DFT results

1. Ga1 Nb1 O12 P2 S1 in Cc: DFT (r2SCAN) D_calc 3.23 g/cm^3, energy relative to competing phases 23 meV/atom, E_coh 5.35 eV atom⁻¹
2. monoclinic K2SnBr6: r2SCAN+rVV10 volume 32.0 Å³/atom
3. Ni-diopside (CaNiSi2O6), neutral v(Ni) center: r2SCAN+U total magnetic moment difference (cell with one vacancy minus perfect cell) 4 Bohr magnetons
4. Nb2 Ta5 in I4/mmm: DFT (r2SCAN) modulus of rigidity 50 GPa, modulus of elasticity 139 GPa
5. O8 Se8 Th1 Zr7 in R3: r2SCANh volume 17.1 Å³/atom
6. Al1 Mo4 V5 in P4/mmm: DFT (r2SCAN) maximum magnetic moment on an individual atom 0.83 Bohr magnetons, μ_0M_s 0.00 T, magnitude of the spin polarisation of the Fermi-level density of states 0.00 %, magnetic energy difference ΔE = E_other − E_FM (lowest-energy other order) -13 meV per magnetic atom
7. Ag2 Cd1 Ge1 Se4 in I-4: TASK calculated TASK lowest direct band gap minus fundamental band gap 0.00 eV
8. Ba1 O3 Zr1 in R-3: G0W0 with spin-orbit coupling calculated electronic band gap 6.29 eV [expt.: Ba1 O3 Zr1 (cubic perovskite, Pm-3m): band gap = 4.76 eV (UV-visible transmittance)]
9. Ga2 O7 Si2 in C2/c, carriers: electrons: hybrid DFT (HSE06) HSE06 electron effective mass along the lightest direction 0.38 m_e, HSE06 conduction-band effective mass in the heavy-mass direction 0.47 m_e, assured electron density-of-states effective mass (HSE06) 0.41 m_e, HSE06 conduction-band complexity factor 1, assured electron complexity factor (HSE06) 1, smallest HSE06 direct gap between the first and second conduction bands near the band edge 2.01 eV
10. Hf2 Sb3 Zn1 in P-4m2: DFT (r2SCAN) magnetic moment 0.00 μB/atom
11. K2Te3 in Pnma, (001) surface: r2SCAN+rVV10 specific surface energy 0.28 J/m²
12. (20-21)-oriented Li1 Ni6 Si4 surface in P-6m2: DFT (r2SCAN) H2O adsorption energy ΔE_ads in the molecular state from r2SCAN -0.64 eV
13. MgIn2SnAs4 in I-42m, V on In's site: the study of a defect (r2SCAN+rVV10, against HSE06's band edges) defect formation energy (DFE) with E_F at the center of the band gap, under defect-favoring growth conditions 1.20 eV
14. Cd3 S1 Se2 in Cc, neutral v(Se) center: r2SCAN+rVV10 total magnetic moment difference (cell with one vacancy minus perfect cell) 0.00 Bohr magnetons
15. Hf3 Sc1 in P63/mmc: DFT (r2SCAN) bulk modulus B_0 95 GPa
16. (131)-oriented Si1 Ta2 surface in Fddd: DFT (r2SCAN) WF 4.47 eV
17. Ag3 Te3 Y1 in R-3: r2SCAN+rVV10 volume 27.1 Å³/atom
18. (010)-oriented Bi2 Mg1 O5 surface in Pbca: DFT (r2SCAN) (remark: on (010), nearest to O) r²SCAN barrier height ΔE‡ for dissociating adsorbed H2 0.92 eV, DFT-r2SCAN reaction barrier for H2 dissociation starting from the free molecule and clean surface 0.852 eV, E_TS(H2 dissociation, r²SCAN) 0.85 eV
19. Cd1 Sb2 in P-3m1: r2SCAN+rVV10 heat of formation 0.05 eV atom⁻¹
20. stannite-type Cu2MgSnS4: DFT (r2SCAN) D_calc 4.02 g/cm^3, energy relative to competing phases 18 meV/atom, E_coh 3.79 eV atom⁻¹
21. H48 Mn8 Na7 Sr8 Tl1 in Imm2: DFT (r2SCAN) modulus of rigidity 22 GPa, modulus of elasticity 54 GPa
22. Ni1 Sc1 Si1 in Pnma: r2SCAN+rVV10 D_calc 4.99 g/cm^3, energy relative to competing phases -45 meV/atom, E_coh 5.57 eV atom⁻¹, DOS at the Fermi level 0.43 per eV per atom
23. Ca4 O5 Zn1 in R-3m: hybrid DFT (HSE06) calculated lowest direct bandgap 5.04 eV
24. Hg2NpO4 in P21/c: r2SCAN+rVV10 maximum magnetic moment on an individual atom 0.97 Bohr magnetons, μ_0M_s 0.00 T, magnetic energy difference ΔE = E_other − E_FM (lowest-energy other order) -10 meV per magnetic atom
25. SrLaScTiO6 in Pc, no spin: DFT (r2SCAN) heat of formation -3.64 eV atom⁻¹
26. Cu1 S1 Ti3 in Cmcm: DFT (r2SCAN) volume 15.6 Å³/atom
27. Mg2HfSn(SO4)6 in R3: DFT (r2SCAN) D_calc 3.27 g/cm^3, energy relative to competing phases -6 meV/atom, E_coh 4.83 eV atom⁻¹
28. (11-20)-oriented Pb3 Zr5 surface in P63/mcm: r2SCAN+rVV10 WF 4.45 eV
29. cation-ordered orthorhombic ZnTiN2: hybrid DFT (HSE06) calculated lowest direct bandgap 3.99 eV
30. B2 O5 Th1 in C2/c: DFT (r2SCAN) bulk modulus B_0 76 GPa
31. InNbO3 in I41md: DFT (r2SCAN) magnetic moment 0.00 μB/atom
32. (10-13)-oriented Os3 W1 surface in P63/mmc: r2SCAN+rVV10 WF 4.80 eV